Computed values

r2SCAN gives Hf4WN4 (space group P4/nmm) (no spin) an average volume per atom of 12.1 Å3/atom.
r2SCAN predicts that ZrSb (space group P213) has an average volume per atom of 22.8 Å3/atom.
r2SCAN predicts that YbTa4Ge4 (space group P-1) has an average volume per atom of 17.3 Å3/atom.
r2SCAN+U gives Cs2MnO3 (space group I212121) an average volume per atom of 19.5 Å3/atom.
HSEsol predicts that Mg2CdZn2Te5 (space group I-4m2) has an average volume per atom of 31.1 Å3/atom.
r2SCAN+rVV10 gives MAX-phase Cr2GaN an average volume per atom of 11.5 Å3/atom.
r2SCAN predicts that K2PdI2Br4 (space group Imm2) has an average volume per atom of 33.7 Å3/atom.
Measurements on Cd2As3I (C2/c) find a volume of 26.35 Å³/atom (diffraction). r2SCAN predicts that Cd2As3I (space group C2/c) has an average volume per atom of 27.2 Å3/atom.
Experiment gives LaPb3 (Pm-3m) a volume of 29.52 Å³/atom (diffraction). PBE predicts that L12 LaPb3 (space group Pm-3m) has an average volume per atom of 30.8 Å3/atom.
HSE06 gives KCu3O4 (space group P4/mmm) an average volume per atom of 15.1 Å3/atom.
r2SCAN+U predicts that WCl3 (space group R-3) has an average volume per atom of 25.8 Å3/atom.
r2SCAN gives ScTiCu3Al (space group R3m) (no spin) an average volume per atom of 14.6 Å3/atom.
Measurements on CoF3 (R-3c) find a volume of 12.09 Å³/atom (diffraction). r2SCAN+U predicts that CoF3 (space group I41/amd) has an average volume per atom of 16.3 Å3/atom.
r2SCAN+rVV10 gives GeBrCl (space group R-3) an average volume per atom of 35.0 Å3/atom.
PBE gives Ho5Tl4 (space group P63/mcm) an average volume per atom of 27.8 Å3/atom.
In the lab, ZrPdSn (F-43m) shows a volume of 21.05 Å³/atom (diffraction). PBEsol gives ZrPdSn (space group F-43m) an average volume per atom of 20.9 Å3/atom.